GGA-PBE gives the lead zirconium titanium oxide Pb2ZrTiO6 (space group #25) an atomic volume of 14 Å3/atom.
PET-OMat-S (machine-learned potential) predicts that LaAlSi (space group I41md) (remark: without LO-TO splitting) has a highest Γ-point phonon frequency of 408 cm-1. In experiments on it, the highest zone-centre phonon is 422 cm⁻¹ (body-centered tetragonal, LaPtGe-type, single crystal, 300 K, polarized Raman spectroscopy).
r²SCAN gives SnO2 (space group Fd-3m) an atomic volume of 29 Å3/atom. Experimentally, SnO2 (P42/mnm) has a volume of 11.91 Å³/atom (diffraction).
GGA-PBEsol predicts that Li3Bi (space group P63/mmc) (+1.6% uniaxial strain along [11-20]) has an E_strain of 0.830 meV atom⁻¹ and a uniaxial stress (tension positive) of 0.995 GPa.